Simulation summary

DD-r2SCANH predicts that tetragonal Ba2ScAgO4 [P4/mmm] has a calculated smallest direct gap of 3.944 eV.
GGA-PBEsol predicts that rhombohedral Ga7P4As3 [R3m] has a volume of 21.2 Å³ per atom.
HSE gives tetragonal FeCo2AlC [P4/mmm] (biaxial ε∥ = +2%, (100) plane) a net moment of 1.01 μB per atom.
GAM predicts that hexagonal CaCdAsH [P6_3mc] (under uniaxial strain of +0.5% in the [11-20] direction) has a calculated smallest direct gap of 1.154 eV.
rMS-RPBEl gives Al3BN2Sb2 [P3m1] a volume of 16.3 Å³ per atom.
PET-OMAD-S (machine-learned potential) predicts that PbCl2-type calcium fluoride (remark: without LO-TO splitting) has a top optical phonon of 412 cm⁻¹. In the lab, CaF2 (fluorite, Fm-3m) shows a highest zone-centre phonon of 323 cm⁻¹ (single crystal, 300 K, Raman spectroscopy).
MACE-MPA-0 (machine-learned potential) predicts that monoclinic Tl2BaSn2Te4 [C2/m] (under uniaxial strain of +3% in the [010] direction) has a volume of 38.7 Å³ per atom.
GGA-PBEsol gives rhombohedral Co3PtGeSi3 [R3] a bulk modulus of 217 GPa.
SCAN+rVV10 gives TiMoSi4 [P4/mmm] an energy of formation of -0.42 eV per atom.
GGA-PBEsol gives cubic Cs2LiAlCl6 [Fm-3m] (pressurized to 1 GPa) a lowest optical phonon at the zone centre (negative if imaginary) of 62.40 cm⁻¹, a mean electronic relative permittivity of 3.210, a long-wavelength refractive index (mean over directions) of 1.792 and a birefringence (extraordinary less ordinary index) of 0.000.
PBEsol+U gives chalcopyrite zinc tin arsenide a volume of 24.8 Å³ per atom. Measurements on it find a volume of 25.04 Å³/atom (diffraction).
r²SCAN gives Nb8Ni3Ru [C2/m] (-3% biaxial strain in the (001) plane, other dimensions held) (remark: without LO-TO splitting) a top optical phonon of 286 cm⁻¹.